DFT results

r2SCAN gives BaGa4O7 in Pm a volume of 13 Å³/atom. r2SCAN predicts that BaGa₂MoS₆ in Pc has a volume of 25 Å³/atom. r2SCAN+rVV10 predicts that MoS3 in P-1 has a volume of 21 Å³/atom. r2SCAN+rVV10 gives Bi₃InSe₆ in P3m1 a volume of 29 Å³/atom. r2SCAN+U predicts that CoRuO₃ in Pmn2₁ has a volume of 11 Å³/atom. r2SCAN gives Ti2Zn3Si in P2/m a volume of 14 Å³/atom. r2SCAN predicts that BaCoN in P4₂/mmc has a volume of 19 Å³/atom. r2SCAN gives ScMnAu4 in P4/mmm a volume of 18 Å³/atom. r2SCAN predicts that Ba3B2 in I4/mmm has a volume of 41 Å³/atom. r2SCAN gives ScMn in P4/mmm a volume of 19 Å³/atom. r2SCAN+rVV10 gives OsSe₂ in Pa3̄ a volume of 18 Å³/atom. Measurements on it find a volume of 17.52 Å³/atom (diffraction). r2SCAN+U predicts that Ca2NiWO6 in P21/c has a volume of 11 Å³/atom. When it is measured, the volume is 11.50 Å³/atom (diffraction). r2SCAN gives In5C3 in P2 a volume of 21 Å³/atom. r2SCAN+rVV10 gives NiCu₄P₂ in Cmcm a volume of 13 Å³/atom. r2SCAN gives ordered FeGa₀.₅Al₀.₅ in I4/mmm a volume of 13 Å³/atom. r2SCAN gives Pt2TiGe in Imm2 a volume of 17 Å³/atom. r2SCAN+rVV10 predicts that CdAlGeAs₃ in I4̄2d has a volume of 24 Å³/atom. r2SCAN+U gives MnPoO₃ in Ibca a volume of 14 Å³/atom. r2SCAN gives YVGe in I4/mmm a volume of 20 Å³/atom. r2SCAN+U predicts that NiZrF₆ in R3̄ has a volume of 14 Å³/atom. r2SCAN+U+rVV10 predicts that MoSeF7 in P21 has a volume of 15 Å³/atom. r2SCAN gives CrFeB₈ in P2₁/c (nonmagnetic calculation) a volume of 7 Å³/atom. r2SCAN gives NaAgCuAuS₂ in P4/nmm a volume of 19 Å³/atom. r2SCAN gives Fe₂Ni₂Ir in P4₂/mnm a volume of 12 Å³/atom.